IrRh2 (space group I4/mmm) was studied in PET-OMat-S (machine-learned potential), where its ΔH_f equals 0.0 eV per atom. Within PET-OMAD-S (machine-learned potential), rhombohedral TiRuCN (space group #166) is found to have a K_0 of 259 GPa. orthorhombic Ca2Cu2SbAs (space group #74) was studied in DFT (LDA), where its ΔH_f equals -0.7 eV per atom. Within DFT-PBEsol, ZnAlBO4 (space group I-4) (+1.6% biaxial strain in the (001) plane) is found to have a static dielectric constant ε_0 of 7. monoclinic CuPb2As3 (space group #9) was studied in DFT-r2SCAN (remark: without LO-TO splitting), where its maximum zone-center phonon frequency (no LO-TO splitting) equals 233 cm-1. Within HSE06+D3(BJ), monoclinic ZrSnS2Se2 (space group #6) (at 6 GPa) is found to have a DOS near E_F (about ±0.2 eV) of 0.025 states/eV per atom. BaPd2Sb (space group R-3m) was studied in BEEF-vdW, where its ΔH_f equals -0.8 eV per atom. Within DFT-r2SCAN, rhombohedral In2Al3N5 (space group #160) is found to have a ρ of 5.098 g/cm³, an average nearest-neighbour interatomic distance of 1.929 angstrom, a cell length a of 3.256 angstrom, a unit-cell edge length c of 40.51 angstrom and a mean distance d_avg of the 4 nearest atoms from the N site of 2.009 angstrom. Within r²SCAN+rVV10, trigonal ZrHfS3Te (space group #156) (-1% biaxial strain parallel to (0001)) is found to have a lattice strain Δd/d_0 of the (0001) planes of 0.649 %. Within DFT-r2SCAN, KAg2PSe4 (space group I-42m) (on the lattice of KAg2PS4) is found to have a lowest zone-center optical phonon frequency (negative if imaginary) of -47.78 cm-1. Within DFT-PBEsol, tetragonal Pd2Ni (space group #139) (uniaxial ε_[001] = +3%, ε_⊥ = 0) is found to have a DOS near E_F (about ±0.2 eV) of 1.589 states/eV per atom, a mean Fermi velocity ⟨v_F⟩ of 2.808 10⁵ m/s, a spin polarization ratio near the Fermi energy of -71.32 %, a largest local magnetic moment (spin contribution) of 0.879 μB, a strain energy E_s of 9.184 meV per atom and a uniaxial stress (+ tensile, − compressive) of 7.028 GPa. tetragonal Cs2NaInBr5Cl (space group #107) was studied in DFT-PBEsol, where its average electron effective mass equals 0.32 m_0. Within DFT-PBEsol, cubic TaCo2Al (space group #225) (-0.75% biaxial strain parallel to (001)) is found to have a DOS near E_F (about ±0.2 eV) of 0.461 states/eV per atom, a mean Fermi velocity ⟨v_F⟩ of 2.841 10⁵ m/s, a spin polarization ratio near the Fermi energy of 13.36 %, a largest local magnetic moment (spin contribution) of 0.981 μB, a strain energy E_s of 1.522 meV per atom and a mean in-plane stress (negative in compression) of -2.321 GPa. When unstrained TaCo2Al (Fm-3m) is measured, the ordered moment is 0.75 μB (for Co). cubic FePdRhGe (space group #216) was studied in DFT-PBEsol, where its DOS near E_F (about ±0.2 eV) equals 1.011 states/eV per atom, its mean Fermi velocity ⟨v_F⟩ equals 2.536 10⁵ m/s, its spin polarization ratio near the Fermi energy equals -44.06 % and its largest local magnetic moment (spin contribution) equals 2.972 μB. Li2TeI6 (space group R-3) was studied in r²SCAN+D3(BJ), where its average electron effective mass equals 1.34 m_0. Within DFT-HSE06, tetragonal Cd2PbS2Te (space group #119) is found to have a ΔH_f of -0.5 eV per atom.